C4S6 (P21/c): calculated and measured properties

Volume: calculated: rVV10 19.1 Å³/atom; r²SCAN+D3(BJ) 19.14 Å³/atom; r²SCAN+rVV10 18.98 Å³/atom; HSE06+D3(BJ) 18.69 Å³/atom; HSE06+D3 20.62 Å³/atom; r²SCAN+D4 19.29 Å³/atom; SevenNet-0+D3(BJ) (machine-learned potential) 17.65 Å³/atom; LDA 16.91 Å³/atom | measured: 19.03 Å³/atom (293 K, diffraction); 19.62 Å³/atom (293 K, diffraction)